DFT results

rev-vdW-DF2 gives LiScAgAl (F-43m) a B_0 of 75 GPa.
revPBE0 predicts that SnBr2I2 (C2/c) (at 1.5 GPa) has a calculated E_gap of 3.6 eV.
GGA-PBEsol predicts that Ni2B (dinickel boride) (I4/mcm) (-1% (001) biaxial strain) (remark: without LO-TO splitting) has an ω_max(Γ) of 517 cm-1.
LDA gives NiCuAs (F-43m) a DOS near E_F (about ±0.2 eV) of 0.531 states/eV per atom and a ⟨v_F⟩ of 6.905 10⁵ m/s.
rMS-RPBEl predicts that ScTa2 (Fd-3m) has a ΔE_f of 0.2 eV atom⁻¹.
HSE predicts that Heusler HfPd2Sn (Fm-3m) (+1.6% (001) biaxial strain) has a lowest zone-centre optic mode frequency (negative when imaginary) of 93.70 cm-1.
r²SCAN predicts that MgCd4S3Te2 (R3m) has a calculated direct band gap of 0.594 eV.
GGA-PBEsol gives Pt7Al (Fm-3m) a ΔE_f of -0.3 eV atom⁻¹.
GGA-PBEsol predicts that CsAcF4 (P4/mmm) (+1% axial strain in the [001] direction) has an average volume per atom of 21 Å^3/atom.
r²SCAN predicts that WZ indium phosphide (+0.5% axial strain in the [1-100] direction) has a lattice constant a of 4.182 angstrom, a cell length c of 6.837 angstrom, a volumetric mass density of 4.692 g/cc, a mean nearest-neighbour distance of 2.556 angstrom, a shortest center-to-vertex distance in the P coordination polyhedron of 2.556 angstrom and a maximum first-shell bond length around phosphorus of 2.564 angstrom. As measured, InP (P63mc) has a = 4.142, c = 6.801 Å (nanostructure, X-ray diffraction). As measured, unstrained InP (F-43m) has a density of 4.79 g/cm³ (300 K).
r²SCAN gives Pt2Co5NiGe4 (Fmm2) (remark: doubtful) a lowest zone-centre optic mode frequency (negative when imaginary) of -381.3 cm-1.
HSE06+BSE predicts that BaPbCl4 (P4/mmm) has a 589 nm refractive index with excitonic contributions included of 2.156.